First-principles data

Within r2SCAN+U, tetragonal Cu2Be4SiO8 (P42/mcm) (remark: without LO-TO splitting) is found to have a maximum zone-center phonon frequency (no LO-TO splitting) of 1091 1/cm.

tetragonal K5MnZrNbO5F6 (P4) was studied in PBEsol+U (remark: without LO-TO splitting), where its maximum zone-center phonon frequency (no LO-TO splitting) equals 859 1/cm.

Within r2SCAN+U, triclinic MnTiSiO5 (P-1) (remark: without LO-TO splitting) is found to have a maximum zone-center phonon frequency (no LO-TO splitting) of 994 1/cm.

LiYMgMoN4 (Pc) was studied in r²SCAN (remark: without LO-TO splitting), where its maximum zone-center phonon frequency (no LO-TO splitting) equals 865 1/cm.

cubic magnesium phosphide (Ia-3) was studied in r²SCAN (remark: without LO-TO splitting), where its maximum zone-center phonon frequency (no LO-TO splitting) equals 388 1/cm.

Within r²SCAN, monoclinic Pb3In2S6 (C2/m) (remark: without LO-TO splitting) is found to have a maximum zone-center phonon frequency (no LO-TO splitting) of 282 1/cm.

Within r²SCAN, tetragonal CaCdF4 (I41/amd) (remark: without LO-TO splitting) is found to have a maximum zone-center phonon frequency (no LO-TO splitting) of 401 1/cm.

orthorhombic sodium disilicate (Pbcn) was studied in r²SCAN (remark: without LO-TO splitting), where its maximum zone-center phonon frequency (no LO-TO splitting) equals 1245 1/cm.

Within r2SCANh, trigonal Li5Nb5WO18 (P3) (remark: without LO-TO splitting) is found to have a maximum zone-center phonon frequency (no LO-TO splitting) of 973 1/cm.

Within PBE0, cubic BaSrGaNbO6 (F-43m) (remark: without LO-TO splitting) is found to have a maximum zone-center phonon frequency (no LO-TO splitting) of 827 1/cm.

Within HSE, LiHgTiNbO6 (Pc) (remark: without LO-TO splitting) is found to have a maximum zone-center phonon frequency (no LO-TO splitting) of 862 1/cm.

Within r2SCAN+rVV10, K2Mg3Te4 (Cm) (remark: without LO-TO splitting) is found to have a maximum zone-center phonon frequency (no LO-TO splitting) of 312 1/cm.

Within HSEsol, orthorhombic LiCaBr3Cl2 (Pnma) (remark: without LO-TO splitting) is found to have a maximum zone-center phonon frequency (no LO-TO splitting) of 386 1/cm.

Within r²SCAN, rhombohedral KNa11Al4F24 (R3) (remark: without LO-TO splitting) is found to have a maximum zone-center phonon frequency (no LO-TO splitting) of 641 1/cm.

hexagonal lithium vanadium disulfide (P63/mmc) was studied in r2SCAN+rVV10 (remark: without LO-TO splitting), where its maximum zone-center phonon frequency (no LO-TO splitting) equals 463 1/cm.

monoclinic gallium vanadate (Pc) was studied in r²SCAN (remark: without LO-TO splitting), where its maximum zone-center phonon frequency (no LO-TO splitting) equals 1015 1/cm.

Within r²SCAN, orthorhombic BAsO3 (Pna21) (remark: without LO-TO splitting) is found to have a maximum zone-center phonon frequency (no LO-TO splitting) of 1448 1/cm.

Experiment gives BaCO3 (Pnma) a highest zone-centre phonon of 1520 cm⁻¹ (unpolarised Raman). rhombohedral barium carbonate (R3m) was studied in HSE (remark: without LO-TO splitting), where its maximum zone-center phonon frequency (no LO-TO splitting) equals 1461 1/cm.

Within r2SCAN+U, Mn4Ti3Ge5O20 (P-1) (remark: without LO-TO splitting) is found to have a maximum zone-center phonon frequency (no LO-TO splitting) of 902 1/cm.

Experiment gives CaWO4 (scheelite, I41/a) a highest zone-centre phonon of 912 cm⁻¹ (quoted from earlier observation). Within r2SCAN0, tetragonal calcium tungstate (I41/amd) (remark: without LO-TO splitting) is found to have a maximum zone-center phonon frequency (no LO-TO splitting) of 1019 1/cm.

When As2O3 (P21/c) is measured, the highest zone-centre phonon is 814 cm⁻¹ (Raman). Within r2SCAN+D4, monoclinic arsenic trioxide (P21) (remark: without LO-TO splitting) is found to have a maximum zone-center phonon frequency (no LO-TO splitting) of 833 1/cm.

Within r2SCAN+rVV10, KNaSn2Cl6 (R3) (remark: without LO-TO splitting) is found to have a maximum zone-center phonon frequency (no LO-TO splitting) of 261 1/cm.

HgZn4Si5As10 (P1) was studied in r2SCANh (remark: without LO-TO splitting), where its maximum zone-center phonon frequency (no LO-TO splitting) equals 415 1/cm.

orthorhombic CaTi2O5 (Pmmn) was studied in r2SCANh (remark: without LO-TO splitting), where its maximum zone-center phonon frequency (no LO-TO splitting) equals 901 1/cm.

Within HSE06+D3, BaBiO2I (Pnma) (remark: without LO-TO splitting) is found to have a maximum zone-center phonon frequency (no LO-TO splitting) of 587 1/cm.

orthorhombic V2Mo3O14 (Pna21) was studied in r2SCAN+U (remark: without LO-TO splitting), where its maximum zone-center phonon frequency (no LO-TO splitting) equals 1031 1/cm.

Within HSE, BaAgTiNbO6 (F-43m) (remark: without LO-TO splitting) is found to have a maximum zone-center phonon frequency (no LO-TO splitting) of 856 1/cm.

monoclinic Tl2BaO4 (P21/m) was studied in r2SCANh (remark: without LO-TO splitting), where its maximum zone-center phonon frequency (no LO-TO splitting) equals 485 1/cm.

Within HSEsol, monoclinic HgBe3Te4 (C2) (remark: without LO-TO splitting) is found to have a maximum zone-center phonon frequency (no LO-TO splitting) of 507 1/cm.

Within r²SCAN, orthorhombic Ba3Zn7O10 (Cmc21) (remark: without LO-TO splitting) is found to have a maximum zone-center phonon frequency (no LO-TO splitting) of 662 1/cm.

CeZr2GeO8 (I-42m) was studied in r²SCAN (remark: without LO-TO splitting), where its maximum zone-center phonon frequency (no LO-TO splitting) equals 741 1/cm.

monoclinic Hf3(CN2)F10 (C2/m) was studied in r2SCANh (remark: without LO-TO splitting), where its maximum zone-center phonon frequency (no LO-TO splitting) equals 2250 1/cm.